Calculated properties

At the LDA level, Hg6SSeTe4 (space group P3m1) shows a calculated E_g of 0.00 eV.
At the MS2 level, hexagonal RuB (space group P-6m2) shows a D(E) averaged from about 0.2 eV below to about 0.2 eV above E_F of 0.254 states/eV per atom, a mean magnitude of the group velocity on the Fermi surface of 7.012 10⁵ m/s, a Drude plasma energy ħω_p averaged over directions of 5.913 eV, an in-plane Drude plasma frequency of 6.745 eV, an unscreened plasma frequency along c of 3.727 eV and a direction-averaged ρλ of 10.54 10⁻¹⁶ Ω m².
According to HSE06+D3(BJ), monoclinic Ca2PbBr6 (space group C2/m) ((001) biaxial strain, ε_∥ = +2.4%, ε_⊥ = 0) (remark: without LO-TO splitting) has an ω_max(Γ) of 225 cm^-1.
At the r²SCAN+rVV10 level, trigonal SnVS3Se (space group P3m1) shows a V/N of 21.2 Å³ per atom.
According to GGA-PBEsol, cubic MgTiNi2 (space group Fm-3m) has a bulk elastic modulus of 141 GPa.
At the SevenNet-0 (machine-learned potential) level, Mg3TaIr4 (space group P4/mmm) shows a single-crystal elastic constant C44 of 51.01 GPa, a ν_VRH of 0.401, a longitudinal wave velocity of the polycrystalline aggregate of 3.970 km s⁻¹, a polycrystalline transverse sound velocity of 1.613 km s⁻¹ and a Debye temperature from elastic wave velocities of 216.6 K.
At the OFR2 level, rhombohedral TaMo4 (space group R-3m) shows a D(E) averaged from about 0.2 eV below to about 0.2 eV above E_F of 0.471 states/eV per atom.
According to vdW-DF2, trigonal InAl3N2As2 (space group P3m1) ((11-20) biaxial strain, ε = +1%) has a V/N of 19.3 Å³ per atom.
According to HSE06+D3, trigonal AgI (space group P-3m1) has a V/N of 33.5 Å³ per atom. Experimentally, AgI (P6mm) has a volume of 34.45 Å³/atom (diffraction).
According to LDA, trigonal In2AlN3 (space group P-3m1) ((0001) biaxial strain, ε = -0.8%) has a calculated minimum direct band gap of 1.222 eV.
According to HSE, monoclinic Cu2In2SeSTe2 (space group C2) has a conduction-band effective mass of 0.10 m₀.
At the GGA-PBEsol level, tetragonal In2AlGaSe4 (space group I-42m) shows a formation energy per atom of -0.56 eV per atom.
At the LDA level, CrB-type ScSi (at 5 GPa) shows a calculated E_g of 0.00 eV. As measured, ScSi (Cmcm) at ambient pressure has a band gap of 0 eV (metallic, no gap).
At the r²SCAN level, orthorhombic LuSF (space group Cmcm) shows an average high-frequency dielectric constant of 5.356 and a static refractive index n(0) averaged over directions of 2.314.
According to GGA-PBEsol, rhombohedral InAl4N4As (space group R3m) has a V/N of 13.4 Å³ per atom.
At the GGA-PBEsol level, monoclinic InGaAs2 (space group Cm) ((001) biaxial strain, ε = -0.75%) shows a calculated E_g of 0.00 eV. Experimentally, unstrained Ga0.5In0.5As (alloy, F-43m) has a band gap of 0.75 eV.